Crystal & Symmetry & Case & experimental value & Theory & Remark & Result \\
\hline
scandium gallium phosphide (ScGaP2) & P3m1, No. 156 & - & - & RPBE & doubtful: it includes the strain energy of another functional's geometry & E_form -0.65 eV atom⁻¹ \\
Cu & - & - & density 8.96 g/cm³ (fc cubic, 293 K), a = 3.62 Å (fcc, 300 K) & PBE & - & ρ 8.789 g/cm³; average nearest-neighbor distance 2.570 Å; a-axis length 3.635 Å; average nearest-neighbor distance at the 12-coordinate Cu site 2.570 Å \\
orthorhombic CrVO4 & Cmcm, No. 63 & - & - & r2SCAN & - & E_form -2.50 eV atom⁻¹ \\
gallium yttrium nitride (GaY2N3) & P3m1, No. 156 & - & - & PBEsol & - & theoretical direct band gap 1.004 eV \\
HfWTa2Si4 & Pm & - & - & PET-OMat-S (machine-learned potential) & without LO-TO splitting & highest-frequency Γ mode without LO–TO splitting 426 cm-1 \\
bcc Fe & Im-3m & - & density 7.85 g/cm³ (α, bcc, 293 K), a = 2.86 Å & PBE & - & ρ 8.149 g/cm³; average nearest-neighbor distance 2.454 Å; a-axis length 2.834 Å; average nearest-neighbor distance at the 8-coordinate Fe site 2.454 Å \\
MoVS4 & - & sheet & - & WC & - & electronic density of states near the Fermi level (within about 0.2 eV) 0.529 states/eV per atom \\
ordered Sc0.5Al0.5N & Cm, No. 8 & -0.5% biaxial strain in the (010) plane & - & PBE & - & mean atomic volume 12.4 Å^3/atom \\
NaLiBi2Hf4O12 & Pm & - & - & MS2 & doubtful: it includes the strain energy of another functional's geometry & E_form -2.66 eV atom⁻¹ \\
Ga2Al2As3Bi & Pm, No. 6 & - & - & GFN1-xTB (tight binding) & - & mean atomic volume 26.4 Å^3/atom \\
potassium gallium fluoride (K3GaF6) & Fm-3m, No. 225 & - & a = 8.528 Å (cubic cryolite type, Rietveld refinement) & PBEsol & - & a-axis length 8.737 Å; ρ 2.998 g/cm³; average nearest-neighbor distance 2.209 Å \\
rock-salt CaS & Fm-3m & +2.4% biaxial strain in the (111) plane, other dimensions held & unstrained CaS (Fm-3m): band gap 4.41 eV & GW (G0W0@PBE) & - & theoretical band gap 4.23 eV \\
FeVO4 & Cmcm & +2.25% shear strain between [001] and [010] & - & RPBE & not the ground state & net spin moment 0.83 μ_B/atom \\
ordered Hf0.5Zr0.5O2 & Cmmm, No. 65 & +1.5% biaxial strain in the (001) plane & Hf0.5Zr0.5O2 (ferroelectric orthorhombic, Pca21): static permittivity 40 (film, 10 nm, C-V measurement) & PBE & - & ε(0) 37.9 \\
ZrTiN2Cl2 & Pmm2, No. 25 & - & - & PBE+D3(BJ) & doubtful & direction-averaged hole mass mh (harmonic mean) 0.479 mₑ \\
Ga10P8SbAs & Pm, No. 6 & - & - & HSE03 & - & theoretical direct band gap 0.955 eV \\